Calculated properties

cubic tungsten monocarbide / r2SCAN / energy of formation 0.3 eV per atom [expt.: WC (hexagonal, P-6m2): formation enthalpy = -9.1 kcal/mol]
MoBe2B (space group R-3m) / PBE / density 5.76 g/cm³ / energy above competing phases 253 meV/atom / cohesive energy 5.05 eV/atom / states at Fermi level 0.20 per eV per atom
Cs2CaFeZr2F14 (space group Amm2, #38) / r2SCAN+U / computed band gap 3.8 eV
orthorhombic neodymium borate / PBE / density 5.60 g/cm³ / energy above competing phases 8 meV/atom
TiReF8 (space group Cmmm, #65) / r2SCAN / computed band gap 0.6 eV
MnO(OH) (space group P21) / r2SCAN+U+rVV10 / volume 8 Å³ per atom [expt.: MnO(OH) (Pnma): volume = 8.72 Å³/atom (diffraction)]
Y3Co8Sn4 (space group P63mc, #186) / r2SCAN / volume 17 Å³ per atom
SrCrSiS4 (space group I-4, #82) / r2SCAN+rVV10 / net moment 0.0 μB per atom